Q: What does r2SCAN give for lithium potassium sulphate (KLiSO4) (P63) (remark: doubtful: it includes the strain energy of another functional's geometry)?
A: The formation energy from the elements is -2.10 eV per atom.

Task: estimate the LDA result for TlNbSe2Te2 (P-6m2).
Answer: calculated VBM–CBM gap 0.00 eV

Task: estimate the PBEsol result for Li4Fe3CoS8 (R-3m).
Answer: spin polarization P close to the Fermi level -78.63 % and maximum site-projected spin moment 0.953 μ_B

Q: What does PBE give for a sheet of VO2?
A: The net magnetic moment μ is 0.33 Bohr magnetons per atom.

Task: estimate the PET-MAD-S 1.6 (machine-learned potential) result for simple cubic arsenic.
Answer: Voigt–Reuss–Hill shear modulus 27.76 GPa, isotropic Young's modulus in the Voigt–Reuss–Hill (VRH) scheme 73.88 GPa, C11 159.1 GPa, C12 29.65 GPa and C44 14.45 GPa
In the lab, As (R-3m) shows a Young's modulus of 75.8 GPa.

Q: What does PET-OMAD-S (machine-learned potential) give for GeSi9C2 (Cm)?
A: The cell volume per atom is 16.4 A^3/atom.

Q: What does PBEsol give for RuPdZnPb (P4mm) (remark: without LO-TO splitting)?
A: The ω_max(Γ) is 186 cm-1.

Q: What does PBEsol give for ZrNb2N3 (P-3m1)?
A: The ρ_calc is 8.107 g cm⁻³, the mean nearest-neighbour distance is 2.208 Å, the cell length a is 3.139 Å, the lattice parameter c is 7.656 Å and the average nearest-neighbor distance at the 6-coordinate Zr site is 2.253 Å.

Task: estimate the PBE result for Mg2HfGeO6 (R3).
Answer: average electron effective mass 0.45 mₑ

Q: What does PBE+U give for Co2Mn3FeO8 (R-3m)?
A: The cell volume per atom is 11.1 A^3/atom.

Q: What does rev-vdW-DF2 give for ZrHfCl6 (P-31m)?
A: The cell volume per atom is 25.9 A^3/atom.

Task: estimate the r2SCAN result for rock-salt ScN (Fm-3m) (+1% uniaxial strain along [001]).
Answer: cell volume per atom 11.4 A^3/atom
Experimentally, unstrained ScN (Fm-3m) has a volume of 11.39 Å³/atom (diffraction).

Q: What does PET-MAD-S 1.6 (machine-learned potential) give for Bi2CuSn (Pm)?
A: The cell volume per atom is 26.2 A^3/atom.

Q: What does r2SCAN give for Hf2ZrGeO8 (R3m)?
A: The formation energy from the elements is -3.02 eV per atom.

Task: estimate the PBEsol result for Bi2O2Se (I4/mmm).
Answer: cell length a 3.877 Å, lattice parameter c 12.15 Å, ρ_calc 9.615 g cm⁻³ and mean nearest-neighbour distance 2.506 Å
As measured, Bi2O2Se (I4/mmm) has a = 3.88, c = 12.16 Å (tetragonal layered).

Q: What does PBE give for CdHgZn2S4 (Cm)?
A: The directionally averaged hole effective mass (harmonic mean) is 0.287 mₑ.

Task: estimate the PBE+D3(BJ) result for TlGaSeTe (R3m).
Answer: ρ_calc 6.643 g cm⁻³, mean nearest-neighbour distance 2.664 Å, cell length a 4.096 Å and average nearest-neighbor distance at the 4-coordinate Tl site 2.810 Å

Q: What does rSCAN give for PdCo2Ni (P21/m) ((100)-plane biaxial strain: +2%)?
A: The DOS within ~0.2 eV of EF is 0.822 states/eV per atom, the spin polarization P close to the Fermi level is -67.20 % and the maximum site-projected spin moment is 1.956 μ_B.

Q: What does LDA give for MgZnSc4Se8 (F-43m) ((001)-plane biaxial strain: -1%)?
A: The calculated minimum direct energy gap is 0.303 eV.

Task: estimate the EAM (force field) result for Ti3Mo3Cu7 (R3m).
Answer: K0 141 GPa

Task: estimate the PBE result for a nanosheet of AlTaSe2Te2 (uniaxial Δa/a0 = +3% at fixed transverse dimensions, with a the shortest lattice vector) (remark: doubtful).
Answer: E_vac − E_VBM 4.86 eV

Task: estimate the PBE result for Al2SeS (Pmn21) (at 2 GPa).
Answer: ρ_calc 2.865 g cm⁻³, mean nearest-neighbour distance 2.335 Å and average nearest-neighbor distance at the 4-coordinate Al site 2.423 Å

Task: estimate the r2SCAN result for Th2P2SeS (P21/m) (at 1 GPa).
Answer: cell length a 8.099 Å, lattice constant b 4.019 Å, lattice parameter c 8.249 Å, ρ_calc 7.879 g cm⁻³, mean nearest-neighbour distance 2.852 Å and shortest bond length from P to its first coordination sphere 2.615 Å

Task: estimate the HSE06@PBE result for a nanosheet of Sb2SeTe2 (remark: doubtful).
Answer: E_vac − E_VBM 5.17 eV